DFT results

ordered In₀.₅Al₀.₅Sb in No. 122, +2% isotropic strain within the (001) plane by DFT (PBEsol) → length of lattice vector a 6.466 angstrom, lattice constant c 12.39 angstrom, D_calc 4.941 g/cm^3, average nearest-neighbor distance 2.726 angstrom, minimum distance from Al to its nearest neighbors 2.689 angstrom, d_max from Al to its first coordination shell 2.689 angstrom
AgCrSSe in No. 160 by MACE-MPA-0 (machine-learned potential) → mean atomic volume 20 Å³/atom
GeSiTi in No. 43 by DFT (PBEsol) → density of states N(E) averaged over approximately EF ± 0.2 eV 0.364 states/eV per atom
CN₃Ta₂V₂ in No. 12 by DFT (PBEsol) → density of states N(E) averaged over approximately EF ± 0.2 eV 0.442 states/eV per atom
S₄SnTi, sheet by DFT (PBE) → ionization potential 6.4 eV
B-Nb₂O₅ in No. 15, +0.8% [010] uniaxial strain by DFT (PBEsol) (remark: doubtful) → harmonic mean of the directional hole effective masses 2.657 m_0
CdMoO₆Se, sheet, biaxial strain ε∥ = -3% by WC → harmonic mean of the directional hole effective masses 2.381 m_0, E_strained − E_unstrained 11.71 meV per atom, mean in-plane 2D stress (positive = tensile) -4.446 N/m
ordered Cd₀.₇₅Zn₀.₂₅S in No. 215 by PW91 → calculated electronic band gap 1.3 eV
ordered Mg₀.₅Cd₀.₅ScV in No. 65 by DFT (PBE) → density of states N(E) averaged over approximately EF ± 0.2 eV 0.734 states/eV per atom
WMo6C7 in P-6m2, +0.8% biaxial strain in the (11-20) plane by r2SCAN meta-GGA → calculated electronic band gap 0.0 eV
AlB2N2P in Cm, -1.5% uniaxial strain along [001] by PBE+D3(BJ) → E_strained − E_unstrained 0.363 meV per atom, σ_uniaxial (tensile > 0) -0.462 GPa
2H-LiNbS2 in P63/mmc, -3.6% uniaxial strain along [11-20], other dimensions held by HSE06 hybrid DFT → calculated electronic band gap 1.2 eV
FePtGeSi in P21 by PET-OMat-S (machine-learned potential) → VRH shear modulus G 49.52 GPa, E_Hill 132.1 GPa, Poisson's ratio (Voigt–Reuss–Hill average) 0.334, vL (polycrystal) 4.341 km/s, speed of sound (shear waves, polycrystal) 2.166 km/s, Debye characteristic temperature from elastic data 301.4 K
B₆O in No. 166, -3% [0001] uniaxial strain by r2SCAN meta-GGA → harmonic mean of the directional hole effective masses 0.483 m_0, E_strained − E_unstrained 10.39 meV per atom, σ_uniaxial (tensile > 0) -15.07 GPa
Fe₂MnNi₉ in No. 164, +1.5% [1-100] uniaxial strain by DFT (PBEsol) → net spin moment 1.2 μB per atom
3C-SiC in F-43m, at 12 GPa by DFT (PBEsol) → mean atomic volume 10 Å³/atom; vs expt.: SiC (F-43m) at ambient pressure: volume = 10.35 Å³/atom (diffraction)